First-principles data

At the PBEsol level, RuO2 in C2/m, No. 12 shows a Debye temperature derived from elastic moduli of 461.5 K. In experiments on RuO2 (P42/mnm), the Debye temperature is 587 K (single crystal, calorimetric, T^3 term of specific heat).
At the HSE06 level, La4AsS7 in P-4m2, No. 115 shows a theoretical VBM–CBM gap of 0.00 eV.
At the HISS level, Zr2B3 in Cmcm, No. 63 (uniaxial strain ∥ [001]: +2%, transverse dimensions constant) shows an average DOS within approximately ±0.2 eV of the Fermi level of 0.204 states/eV per atom, a strain energy of 7.746 meV atom⁻¹ and a uniaxial stress (tension positive) of 10.76 GPa.
According to PBEsol, ordered Mg0.5Cd0.5SnO2 in Cmmm, No. 65 has an average DOS within approximately ±0.2 eV of the Fermi level of 0.219 states/eV per atom.
According to MACE-MPA-0 (machine-learned potential), Al5N2PAs2 in R3m, No. 160 has a minimum optical phonon frequency ω_min at the Γ point (imaginary modes negative) of 54.13 1/cm.
According to PBEsol, CdV4O10 in Amm2, No. 38 (remark: without LO-TO splitting) has a highest phonon wavenumber at q = 0 (without LO–TO splitting) of 1074 1/cm.
According to PBEsol, RuCeAsO in P4/nmm, No. 129 has a formation energy from the elements of -1.87 eV per atom.
At the SevenNet-0 (machine-learned potential) level, ordered Cd0.2Zn0.8Se0.6Te0.4 in Cm, No. 8 shows a V/N of 27.0 A^3/atom.